HSE06@PBE gives Mg8S7Se in P3m1 a calculated minimum direct energy gap of 3.724 eV.
r2SCAN gives antifluorite dipotassium telluride a calculated minimum direct energy gap of 2.643 eV.
GW (G₀W₀@PBEsol) gives cubic perovskite strontium titanium oxide (on the lattice of CaTiO3) a calculated minimum direct energy gap of 3.849 eV. Experiment gives unstrained SrTiO3 (perovskite, Pm-3m) a smallest direct gap of 3.75 eV (ellipsometry).
HSE06@PBE gives Al3PAs2 in Imm2 a calculated minimum direct energy gap of 2.244 eV.
LAK predicts that alpha-O8P2Sr3 in R-3m (+2% uniaxial strain along [11-20]) has a calculated minimum direct energy gap of 6.549 eV.
r2SCAN predicts that Mo2S7SeW2 in P3m1 has a calculated minimum direct energy gap of 1.180 eV.
PBE gives wurtzite magnesium selenide a calculated minimum direct energy gap of 2.555 eV. In experiments on MgSe (zinc blende, F-43m), the band gap is 4.05 eV (300 K).
HSE06@PBE predicts that Al2GaInP4 in P-42m has a calculated minimum direct energy gap of 2.289 eV.
PBE predicts that SnF2 (tin difluoride) in P4_12_12 has a calculated minimum direct energy gap of 3.884 eV.
B3PW91 predicts that AlNbTe4 in I222 (+2.25% shear strain between [010] and [001]) has a calculated minimum direct energy gap of 1.583 eV.
HSE03 predicts that a sheet of Zr3Se5S has a calculated minimum direct energy gap of 1.820 eV.
LAK gives cubic calcium titanium trioxide a calculated minimum direct energy gap of 3.021 eV. Experiment gives CaTiO3 (orthorhombic perovskite, Pnma) a smallest direct gap of 3.5 eV (Gamma-Gamma, approximate).